Computed values

crystal & symmetry & case & expt. & method & remark & top zone-centre optical mode [cm^-1] \\
\hline
LiW$_{2}$O$_{6}$ & Fm-3m & - & - & PET-OMAD-S (machine-learned potential) & without LO-TO splitting & 994 \\
AgSn$_{8}$Sb & C222 & - & - & MACE-MPA-0 (machine-learned potential) & without LO-TO splitting & 123 \\
Mg$_{2}$CdZn$_{3}$O$_{6}$ & R3 & +2.4% uniaxial strain along [0001] & - & PBEsol & without LO-TO splitting & 567 \\
Mg$_{3}$Bi$_{2}$ (magnesium bismuthide) & P-3m1 & on the lattice of Mg3Sb2 & - & vdW-DF-C09 & without LO-TO splitting & 256 \\
CsCl-type VRu & - & +1% biaxial strain in the (001) plane & - & LDA & without LO-TO splitting & 86 \\
LaTaO$_{4}$ (lanthanum tantalate) & Pmn2$_{1}$ & - & LaTaO4 (P21/c): highest zone-centre phonon = 832 cm⁻¹ (polycrystal, 97.5% dense, infrared reflectivity fit) & PBEsol & without LO-TO splitting & 923 \\
SnWO$_{5}$ & Pmc2$_{1}$ & +1% uniaxial strain along [001] & - & r2SCAN & without LO-TO splitting & 1035 \\
SnZnSSe & - & two-dimensional (2D) nanosheet, on the lattice of SnCdSSe & - & PBEsol & without LO-TO splitting & 291 \\
Li$_{8}$GeO$_{6}$ & R-3 & - & - & SevenNet-0+D3(BJ) (machine-learned potential) & without LO-TO splitting & 667 \\
zinc-blende InAs & F-43m & +2.25% biaxial strain in the (110) plane & unstrained InAs (F-43m): highest zone-centre phonon = 221.8 cm⁻¹ (polycrystal, 295 K, micro-Raman) & SevenNet-l3i5 (machine-learned potential) & without LO-TO splitting & 196 \\
SiGe$_{5}$N$_{8}$ & Pm & -0.75% uniaxial strain along [001] & - & PET-OMat-S (machine-learned potential) & without LO-TO splitting & 914 \\
YF$_{3}$ (yttrium fluoride) & R-3c & - & YF3 (Pnma): highest zone-centre phonon = 514 cm⁻¹ (295 K, polarized Raman) & PBEsol & without LO-TO splitting & 589 \\
MgLu$_{2}$Al & Fm-3m & - & - & MACE-MPA-0 (machine-learned potential) & without LO-TO splitting & 193 \\
Na$_{2}$NbSbO$_{6}$ & R-3 & - & - & SevenNet-0 (machine-learned potential) & without LO-TO splitting & 819 \\
RbInS$_{2}$ & I-42d & - & - & PET-OMAD-S (machine-learned potential) & without LO-TO splitting & 338 \\
Hf2AgCd & P4mm & - & - & PW91 & without LO-TO splitting & 154 \\
Mo$_{2}$Te$_{3}$S & - & two-dimensional (2D) nanosheet & - & r2SCAN & without LO-TO splitting & 375 \\
hexagonal La1 Li4 Rb1 & P6/mmm, No. 191 & -3% [0001] uniaxial strain & - & PBEsol & without LO-TO splitting & 313 \\
2H-silicon carbide & P6$_{3}$mc & -1% uniaxial strain along [0001] & unstrained SiC (3-layer polytype, F-43m): highest zone-centre phonon = 795 cm⁻¹ (Raman) & WC & without LO-TO splitting & 840 \\
cubic zinc sulfide & - & +0.75% uniaxial strain along [111] & unstrained ZnS (F-43m): highest zone-centre phonon = 278 cm⁻¹ (at 16 K, by Raman scattering) & PBEsol & without LO-TO splitting & 279 \\
Ti$_{3}$Ni$_{3}$Ga$_{2}$B & Amm2 & - & - & SevenNet-l3i5 (machine-learned potential) & doubtful: it relaxed to a cell whose proportions differ from the given one's by over 8%; without LO-TO splitting & 541 \\
MoSSe & P6$_{3}$mc & +1.6% uniaxial strain along [1-100], other dimensions held & MoSSe (Janus 2H-type monolayer, P3m1): highest zone-centre phonon = 441 cm⁻¹ (monolayer, 298 K, Raman) & PBE+D3(BJ) & without LO-TO splitting & 434 \\
WS$_{2}$ (tungsten disulfide) & P6$_{3}$/mmc & on the lattice of WSe2 & WS2 (P63/mmc): highest zone-centre phonon = 438 cm⁻¹ (at 300 K, by infrared reflectance, on a pressed pellet) & rev-vdW-DF2 & without LO-TO splitting & 404 \\
LaScO$_{3}$ (lanthanum scandate) & P3m1 & on the lattice of LaYO3 & - & SevenNet-l3i5 (machine-learned potential) & without LO-TO splitting & 587 \\